L12 TaCo3 (Pm-3m) by GGA-PBEsol => E<sub>f</sub> -0.28 eV atom⁻¹
zinc-blende SiGe (F-43m), -1.2% biaxial strain in the (110) plane by GFN1-xTB (tight binding) (remark: without LO-TO splitting) => top zone-centre optical mode 347 cm^-1 [measured: Si0.5Ge0.5 (diamond-type random alloy, Fd-3m): highest zone-centre phonon = 490 cm⁻¹ (film, 300 K, Raman scattering)]
V<sub>4</sub>Pd intermetallic (I4/mmm) by GGA-PBEsol => compression modulus 205 GPa
potassium cobalt oxide KCoO<sub>2</sub> (P4/nmm), +1% (001) biaxial strain by r²SCAN (remark: not the ground state) => average volume per atom 14.5 A^3/atom [measured: unstrained KCoO2 (P4/nmm): volume = 14.36 Å³/atom (diffraction)]
cadmium mercury zinc sulfide Cd<sub>2</sub>HgZnS<sub>4</sub> (Cm) by Stillinger-Weber (force field) => average volume per atom 23.6 A^3/atom
magnesium molybdenum aluminum carbide MgMo<sub>4</sub>AlC<sub>2</sub> (P-6m2) by MACE-MPA-0 (machine-learned potential) => compression modulus 148 GPa
scandium titanium nitride Sc<sub>2</sub>Ti<sub>3</sub>N<sub>4</sub> (P-3m1), lattice fixed to that of Sc<sub>2</sub>Hf<sub>3</sub>N<sub>4</sub> by r²SCAN => nearest-neighbor distance averaged over all atoms 2.207 Å, average distance from the Ti site to the atoms in its nearest-neighbour shell 2.183 Å
Al<sub>2</sub>InBNP<sub>3</sub> (Cm) by LAK (remark: doubtful: it includes the strain energy of another functional's geometry) => E<sub>f</sub> -0.43 eV atom⁻¹
barium strontium oxide Ba<sub>4</sub>SrO<sub>5</sub> (I4/m) by GGA-PBEsol => average volume per atom 19.9 A^3/atom
Co2ZrGe2 (I4/mmm) by LAK => computed electronic band gap 0.00 eV
ZnNi2Ga (P4/mmm) by HSE => elastic constant C<sub>13</sub> 148.2 GPa, elastic constant C<sub>33</sub> 185.9 GPa, elastic constant C<sub>44</sub> 104.5 GPa, Poisson's ratio ν<sub>H</sub> in the Hill approximation 0.339, longitudinal sound speed in the polycrystalline material 5.212 km s⁻¹, polycrystalline transverse sound velocity 2.570 km s⁻¹
CaMg2Bi2 (P-3m1) by GLLB-SC => computed electronic band gap 1.42 eV